According to DFT-PBE, AgTaO3 (space group P4/mbm) has a calculated bandgap energy of 1.7 eV.
According to DFT-PBEsol, rocksalt gadolinium nitride has a calculated bandgap energy of 0.0 eV. Measurements on GdN (Fm-3m) find a band gap of 0.95 eV (film, 95 nm, optical absorption).
At the PBE+D3 level, Sr3NCl3 (space group Pm-3m, no. 221) shows a calculated bandgap energy of 1.1 eV.
At the DFT (LDA) level, AlNbAs2Cl2 (space group P2/m, no. 10) (at a pressure of 2 GPa) shows a calculated bandgap energy of 0.0 eV.
According to DFT-PBE, AlIn3As4 (space group P-43m) (+1.5% shear strain between [110] and [001]) (remark: doubtful: the gap is so narrow that the bands may be crossed or inverted) has a calculated bandgap energy of 0.0 eV.
According to DFT-r2SCAN, GaAl2N3 (space group P3m1, no. 156) has a calculated bandgap energy of 3.7 eV. In experiments on GaAl2N3 (alloy, P63mc), the band gap is 4.87 eV (film, optical transmittance and reflectance).
At the DFT-PBE level, YScGaN3 (space group Pmmm, no. 47) (in the unit cell of YScAlN3) shows a calculated bandgap energy of 0.8 eV.
At the DFT-HSE06 level, ordered Hf0.25Ti0.75O2 (space group Cmmm, no. 65) (uniaxially strained by +2% along [100]) shows a calculated bandgap energy of 3.4 eV.
According to AM05, ordered Ge0.5Si4.5C (space group Cm, no. 8) (biaxially strained by -1.5% in the (010) plane) has a calculated bandgap energy of 0.0 eV.
At the DFT-r2SCAN level, ordered TiSi0.625Ge0.375 (space group P2/m, no. 10) shows a calculated bandgap energy of 0.0 eV.
According to HSE06+D3(BJ), Mg4SnGeSi2N8 (space group P1) (+2% uniaxial strain along [001]) has a calculated bandgap energy of 4.0 eV.
According to PW91, cadmium sulfide (CdS) (space group P63mc, no. 186) has a calculated bandgap energy of 1.2 eV. In the lab, CdS (phase not stated) shows a band gap of 2.4 eV (bulk crystal).
According to DFT-PBEsol, SnSi2 (space group I4/mmm, no. 139) (biaxially strained by -1.5% in the (110) plane) has a calculated bandgap energy of 0.0 eV.
According to GW (G0W0 from PBEsol), ordered LiTa0.5Nb0.5O3 (space group P4mm, no. 99) has a calculated bandgap energy of 3.5 eV.
According to DFT (LDA), Sn3S2Se4 (space group P3m1, no. 156) has a calculated bandgap energy of 0.4 eV.
At the DFT-r2SCAN level, Ga2AlAs3 (space group Imm2) shows a calculated bandgap energy of 1.4 eV.
According to vdW-DF-C09, Ga5YN6 (space group Cm, no. 8) has a calculated bandgap energy of 1.5 eV.
According to GW (G0W0 from PBE), ScNbN2O (space group Cmmm, no. 65) has a calculated bandgap energy of 2.1 eV.
According to HSE06@PBE, a nanosheet of germanium selenide (GeSe) has a calculated bandgap energy of 1.3 eV.
At the DFT (LDA) level, ScInAl2O6 (space group P-3m1) shows a calculated bandgap energy of 2.9 eV.
According to DFT-r2SCAN, a sheet of HfSnS4 has a calculated bandgap energy of 0.7 eV.
According to GW (G0W0 from LDA), ordered Hf0.5Zr0.5O2 (space group Cmmm, no. 65) has a calculated bandgap energy of 5.4 eV.
According to DFT-r2SCAN, RuMoSi4 (space group Cmme) has a calculated bandgap energy of 0.0 eV.
At the DFT-PBEsol level, Ga6Se7 (space group P21/m, no. 11) (biaxially strained by +1.5% in the (001) plane) shows a calculated bandgap energy of 0.0 eV.
At the DFT-PBE level, ordered NiSi0.25Ge0.75 (space group Cm, no. 8) shows a calculated bandgap energy of 0.0 eV.
At the DFT-PBE level, CaMg2As2 (space group P-3m1) (+0.8% biaxial strain in the (0001) plane) shows a calculated bandgap energy of 1.2 eV.
At the HSE06+D3(BJ) level, rubidium auride (RbAu) (space group Pm-3m, no. 221) shows a calculated bandgap energy of 0.2 eV.
At the DFT-PBEsol level, ordered MnSe0.5Te0.5 (space group P-6m2, no. 187) (uniaxially strained by -1.2% along [0001]) shows a calculated bandgap energy of 0.0 eV. Experiment gives MnSe0.5Te0.5 (alloy, P63mc) a band gap of 2.7 eV (film, UV-visible optical transmission).
According to HSEsol, a nanosheet of nickel chloride (NiCl2) has a calculated bandgap energy of 3.9 eV.
At the HSE06@PBE level, CaPbZr2O6 (space group Pmm2, no. 25) shows a calculated bandgap energy of 4.7 eV.
At the HSE06@PBE level, Rb2CaH4 (space group I4/mmm) (-3% biaxial strain in the (110) plane, other dimensions held) shows a calculated bandgap energy of 4.5 eV.
At the DFT-PBE level, AlB2-type magnesium diboride (space group P6/mmm, no. 191) (uniaxially strained by +4.5% along [1-100], zero transverse strain) shows a calculated bandgap energy of 0.0 eV. When unstrained MgB2 (P6/mmm) is measured, the band gap is 0 eV (a metal, no gap).